DFT results

compound & symmetry & system & observed & method & remark & result \\
\hline
orthorhombic Sr2HfS4 & Pbam, No. 55 & under uniaxial strain of -1% in the [010] direction & - & DFT-r2SCAN & - & ΔE vs. the undeformed cell 0.392 meV per atom; uniaxial stress (tension positive) -0.517 GPa \\
trigonal Sr3Se2Te & P-3m1, No. 164 & same cell size and shape as Ba3Se2Te & - & DD-RSH-CAM & - & computed electronic band gap 3.16 eV \\
SnPt4S3Se7 & P3m1 & - & - & vdW-DF3-opt2 & - & computed electronic band gap 0.00 eV \\
cotunnite (lead chloride) & Pnma, No. 62 & - & - & DFT-r2SCAN & without LO-TO splitting & highest Γ-point phonon frequency 224 cm^-1 \\
YCu2Al3 & P6/mmm & - & - & PET-OMat-S (machine-learned potential) & - & Hill shear modulus 63.88 GPa; E_Hill 156.3 GPa; elastic stiffness constant C11 161.9 GPa; elastic stiffness constant C12 45.36 GPa; elastic stiffness constant C13 61.92 GPa; elastic stiffness constant C33 192.0 GPa \\
rhombohedral Ba3Ta2O8 & R-3m, No. 166 & - & - & DFT (LDA) & - & V/N 16.3 Å³/atom \\
L12 Fe3Ge & - & under uniaxial strain of -1% in the [111] direction & - & SevenNet-0 (machine-learned potential) & - & minimum optical phonon frequency ω_min at the Γ point (imaginary modes negative) 67.13 cm^-1 \\
V2Pd8NiRu & C2/m & +0.8% uniaxial strain along [010] & - & DFT-r2SCAN & without LO-TO splitting & highest Γ-point phonon frequency 241 cm^-1 \\
tetragonal BaSrCuO2Se & I4/mmm, No. 139 & under biaxial strain of +1.5% in the (001) plane & - & PBEsol+DMFT & - & largest long-lived d-shell local moment in the paramagnetic state 0.012 μB; largest equal-time local magnetic moment of any d shell 0.305 μB; quasiparticle mass renormalization 1.001 \\
trigonal PtNiCuAl3 & P3m1, No. 156 & under uniaxial strain of +2.4% in the [1-100] direction & - & r²SCAN+rVV10 & - & density of states within about 0.2 eV of the Fermi energy 0.240 states/eV per atom; uniaxial stress (tension positive) 3.309 GPa \\
tetragonal La3Zn2Sn & P4/mmm, No. 123 & - & - & SCAN & - & computed electronic band gap 0.00 eV \\
monoclinic In2Ga4TeS3Se2 & Cm, No. 8 & - & - & r²SCAN+rVV10+SOC & - & ΔH_mix relative to InGa2Te2Se (Cm) and InGa2S2Se (Cm) 4.794 meV per atom \\
rhombohedral RbKBaSrBr6 & R3, No. 146 & same cell size and shape as RbKBaSrI6 & - & DD-r²SCANH & - & computed electronic band gap 7.42 eV \\
tetragonal Zr4AgAl3 & I4/mmm, No. 139 & - & - & PET-OMat-S (machine-learned potential) & - & V/N 19.5 Å³/atom \\
monoclinic Sn2HgO2Cl2 & C2/m, No. 12 & - & - & DFT-PBEsol & - & average ε∞ 5.633; direction-averaged n(0) 2.373 \\
monoclinic Pb4SO3 & Pm, No. 6 & - & - & rVV10 & - & V/N 23.0 Å³/atom \\
triclinic KYIn2I2Cl4 & P1, No. 1 & - & - & BEEF-vdW & doubtful: the cell and its end members may not have kept one structure & ΔH_mix relative to KYIn2Cl6 (R3) and KYIn2I6 (R3) 4.267 meV per atom \\
orthorhombic RhAgCu2 & Pmm2, No. 25 & - & - & DFT-r2SCAN & - & V/N 13.7 Å³/atom \\
cubic VCoSi & F-43m, No. 216 & - & - & PET-OMat-S (machine-learned potential) & - & Hill shear modulus 95.16 GPa; E_Hill 244.8 GPa; elastic stiffness constant C11 314.6 GPa; elastic stiffness constant C12 128.7 GPa; elastic stiffness constant C44 96.67 GPa; polycrystalline Poisson's ratio ν (Hill average) 0.286 \\
rhombohedral CaGeSe2 & R-3m, No. 166 & - & - & DFT-r2SCAN & - & average ε∞ 9.456; direction-averaged n(0) 3.075 \\
trigonal Mg2B & P-3m1, No. 164 & - & - & DFT-PBEsol & - & formation energy per atom -0.05 eV/atom \\
orthorhombic Ba4In2AlGaO10 & Imm2, No. 44 & - & - & SevenNet-0 (machine-learned potential) & - & K0 97 GPa \\
tetragonal FrInO2 & I-42d, No. 122 & under uniaxial strain of +2% in the [100] direction & - & DFT-PBEsol & - & minimum optical phonon frequency ω_min at the Γ point (imaginary modes negative) 57.33 cm^-1; average ε∞ 4.238; direction-averaged n(0) 2.059 \\
bulk Janus 3R-MoSSe & - & - & MoSSe (P3m1): optical gap = 1.78 eV (film, 1 layer, 0 K, photoluminescence of the neutral exciton) & HSE06+D3(BJ) & - & computed electronic band gap 1.35 eV \\